DFT results

BiCo₂Y₅ (I4/mcm)
functional: PBEsol, from the Fermi surface
mean plasma energy ħω_p: 2.23 eV

orthorhombic ScGdO₃
functional: derived from displacements and Berry phases for the dielectric response (r²SCAN)
mean wavenumber of the polar vibrational modes: 176 cm⁻¹

TiAlScO₅ (Amm2)
functional: r2SCAN
ΔHf: -3.5 eV/atom

Cr3MnB8 (Pm)
functional: r2SCAN
largest atomic magnetic moment: 1.51 μB
μ0M: 0.00 T
abs((N_↑ − N_↓)/(N_↑ + N_↓)) at EF: 0.00 %

NbZr₄N₇ (C2/m)
functional: HSE06
computed band-gap energy: 0.6 eV

Ga₂Nb₄C (Fd-3m)
functional: r2SCAN
D_calc: 8.18 g/cm^3
E_hull (compound itself excluded from the hull): 54 meV atom⁻¹
atomization energy per atom: 6.06 eV/atom
DOS(EF): 0.32 per eV per atom

cubic GaAs
functional: HSE06
computed direct gap Eg^dir: 1.45 eV
lab value: band gap 1.43 eV (zincblende)

SnO2 (C2/m)
functional: r2SCAN
atomic volume: 13 Å^3/atom
lab value: SnO2 (P42/mnm): volume 11.91 Å³/atom (diffraction)

In₄Te₂S (P2₁2₁2)
functional: r²SCAN+rVV10
atomic volume: 30 Å^3/atom

MgGaF3 (R3m)
functional: r2SCAN
r2SCAN high-frequency relative permittivity: 3.11

Co₂Li (Fd-3m)
functional: r2SCAN
ΔHf: 0.2 eV/atom

Cu₃Tb₃Sb₄ (I-43d)
functional: r2SCAN
B0: 84 GPa